Computed values

compound  space group  system  method  remark  mean atomic volume [A^3/atom]  observed
Ga2Al2N3Sb  #6  -0.75% (001) biaxial strain  GGA-PBEsol  -  15  -
ordered GaP0.5Sb0.5  #115  -  PBE+D3  -  25  -
TaVO5  P2/m  -  GGA-PBEsol  doubtful: it relaxed to a cell whose proportions differ from the given one's by over 8%  16  TaVO5 (Pnma): volume = 16.19 Å³/atom (diffraction)
MnP-type nickel monosilicide  -  +2.4% (001) biaxial strain  GGA-PBEsol  -  12  unstrained NiSi (Pnma): volume = 12.09 Å³/atom (diffraction)